Computed values

Within revPBE, a 2D form of SnPbSSe is found to have a theoretical minimum direct band gap of 1.412 eV. Within EAM (force field), rhombohedral NiAgCu<sub>2</sub> (R-3m) is found to have a G<sub>VRH</sub> of 29.34 GPa, an E<sub>VRH</sub> of 81.11 GPa, a second-order elastic constant C<sub>11</sub> of 158.0 GPa, a second-order elastic constant C<sub>12</sub> of 90.02 GPa, a second-order elastic constant C<sub>13</sub> of 83.81 GPa and a second-order elastic constant C<sub>33</sub> of 207.4 GPa. Within DFT-PBE, C40 TaSi2 (P6422) (-1.5% biaxial strain in the (11-20) plane) is found to have a DOS within ~0.2 eV of E<sub>F</sub> of 0.315 states/eV per atom. Within DFT (LDA), monoclinic NiCuIn<sub>2</sub> (P2/m) is found to have an average volume per atom of 17 Å³/atom. In3GaP4 (Amm2) (+3.38% shear strain between [100] and [010]) was studied in MACE-MPA-0 (machine-learned potential), where its lowest optical phonon frequency at Γ (imaginary shown as negative) equals 58.06 1/cm. A 2D form of TaS<sub>2</sub> (-0.8% in-plane biaxial strain) was studied in DFT-PBE, where its lowest optical phonon frequency at Γ (imaginary shown as negative) equals 221.6 1/cm. Within DFT-PBEsol, rhombohedral ordered In<sub>0.4</sub>Al<sub>0.6</sub>As (R3m) is found to have an a-axis length of 4.131 angstrom, a length of lattice vector c of 50.63 angstrom, a crystal density of 4.563 g/cm3, an average nearest-neighbor distance ⟨d<sub>NN</sub>⟩ of 2.489 angstrom, a min. As–1NN distance of 2.446 angstrom and a longest center-to-vertex distance in the As coordination polyhedron of 2.634 angstrom. In the lab, HfFe6Ge6 (P6/mmm) shows an ordered moment of 1.9 μB (for Fe, at a low temperature, by neutron diffraction, on a powder). Within DFT-PBE, hexagonal HfFe<sub>6</sub>Ge<sub>6</sub> (P6/mmm) is found to have a DOS within ~0.4 eV of E<sub>F</sub> of 0.857 states/eV per atom, a spin polarization near the Fermi level of -22.35 % and a maximum spin magnetic moment on a single atom of 1.898 μ_B. Within SevenNet-0 (machine-learned potential), hexagonal ScI<sub>3</sub>O<sub>9</sub> (P6<sub>3</sub>) (remark: without LO-TO splitting) is found to have a highest optical phonon frequency at Γ of 792 1/cm. monoclinic ordered NiGe<sub>0.25</sub>Si<sub>0.75</sub> (P2<sub>1</sub>) (under an applied pressure of 4 GPa) was studied in DFT-PBEsol, where its longest center-to-vertex distance in the Ge coordination polyhedron equals 2.699 angstrom and its volume change equals -2.147 %. Within DFT-r2SCAN, monoclinic FeNi<sub>3</sub>B<sub>4</sub> (Cm) (remark: doubtful: it includes the strain energy of another functional's geometry) is found to have an E<sub>form</sub> of -0.2 eV/atom. Within DFT (LDA), trigonal HgCu<sub>2</sub> (P-3m1) (remark: doubtful: it includes the strain energy of another functional's geometry) is found to have an E<sub>form</sub> of 0.3 eV/atom. Within DFT-PBE, monoclinic ZrGeO<sub>4</sub> (P2/c) is found to have an average of the 6 shortest interatomic distances from the Ge site of 1.950 angstrom. orthorhombic Ba<sub>2</sub>Hf<sub>2</sub>O<sub>5</sub>S (Pmmm) (under an applied pressure of 12 GPa) was studied in PBE0@PBE, where its theoretical E<sub>g</sub> equals 4.2 eV. Within mBJ, tetragonal Pb<sub>2</sub>ZrTiO<sub>6</sub> (P4mm) is found to have a theoretical minimum direct band gap of 2.809 eV. monoclinic LiZn<sub>2</sub>O<sub>3</sub> (C2/c) was studied in DFT-PBEsol, where its average volume per atom equals 9 Å³/atom.